Simulation summary

cesium gold iodide (Cs3Au2I) (Immm, no. 71), -3% axial strain along [001] at fixed cross-section
functional: hybrid DFT (HSE06)
calculated direct band gap: 3.311 eV
energy difference ΔE with respect to the unstrained lattice: 2.109 meV/atom
stress along the uniaxial loading direction (positive for tension): -0.421 GPa

cesium indium fluoride (Cs4InF5) (I4, no. 79)
functional: hybrid DFT (HSE06)
calculated direct band gap: 4.877 eV
harmonic mean of the directional hole effective masses: 2.539 mₑ

ordered Al0.75Ga0.25O (P1, no. 1)
functional: SCAN+rVV10
calculated direct band gap: 3.031 eV

ordered Mg0.75Zn0.25Te (P-43m, no. 215)
functional: PBE0
calculated direct band gap: 3.369 eV

Li3MoO3F3 (R3, no. 146), under biaxial strain of +1% in the (0001) plane
functional: hybrid DFT (HSE06)
calculated direct band gap: 5.729 eV

MgO (P63mc)
functional: HSE03
calculated direct band gap: 4.991 eV
experiment: MgO (Fm-3m): band gap 7.6 eV

rubidium lithium bismuth antimonide (Rb4Li2BiSb) (Amm2, no. 38), -3% [001] uniaxial strain
functional: GW (G₀W₀@r²SCAN)
calculated direct band gap: 1.551 eV

CGe2Si5 (I-42m, no. 121)
functional: evGW0@r²SCAN
calculated direct band gap: 0.915 eV

strontium magnesium phosphide (SrMg2P2) (P-3m1, no. 164), +2.4% [0001] uniaxial strain
functional: hybrid DFT (HSE06)
calculated direct band gap: 2.801 eV

Cd6S3Se2Te (P3m1)
functional: hybrid DFT (HSE06)
calculated direct band gap: 0.765 eV
harmonic mean of the directional hole effective masses: 0.349 mₑ

InGaS2 (P21/m), +2.4% biaxial strain in the (010) plane, other dimensions held
functional: DFT (r2SCAN)
calculated direct band gap: 1.608 eV

cubic perovskite CsTaO3
functional: hybrid DFT (HSE06)
calculated direct band gap: 3.117 eV

barium lutetium oxide (Ba3Lu4O9) (R32, no. 155)
functional: hybrid DFT (HSE06)
calculated direct band gap: 4.700 eV
experiment: Ba3Lu4O9 (R3): band gap 5.64 eV (powder, diffuse reflectance)

BePbZn2S4 (I-42m)
functional: DFT-PBEsol
calculated direct band gap: 2.047 eV

Ba2CdCaSe4 (P2/m)
functional: MN15-L
calculated direct band gap: 2.101 eV

ZnGa2SiO6 (P-3m1, no. 164)
functional: HISS
calculated direct band gap: 3.549 eV

Al2CO (R-3m, no. 166), under biaxial strain of +2.25% in the (10-10) plane
functional: evGW0@PBEsol
calculated direct band gap: 1.660 eV

RbGaSbH (P3m1)
functional: hybrid DFT (HSE06)
calculated direct band gap: 1.357 eV

ordered Sc0.5Al0.5N (P3m1, no. 156), -1.5% [11-20] uniaxial strain
functional: hybrid DFT (HSE06)
calculated direct band gap: 4.367 eV

LuSb2O4Cl (P4/mmm, no. 123)
functional: mBJ
calculated direct band gap: 2.245 eV

Li2CdGeSe2Te2 (C2, no. 5)
functional: hybrid DFT (HSE06)
calculated direct band gap: 1.964 eV

Mg2Zn2S3Se (P3m1), on the lattice of Cd2Zn2S3Se
functional: mBJ
calculated direct band gap: 3.403 eV

cadmium zinc telluride (CdZn2Te3) (Cc, no. 9), under biaxial strain of -1.5% in the (001) plane
functional: DFT (r2SCAN)
calculated direct band gap: 1.550 eV

zinc-blende ZnS (F-43m, no. 216), -3% axial strain along [001] at fixed cross-section
functional: hybrid DFT (HSE06)
calculated direct band gap: 3.309 eV
experiment: unstrained ZnS (zinc blende, F-43m): band gap 3.68 eV (direct, bulk)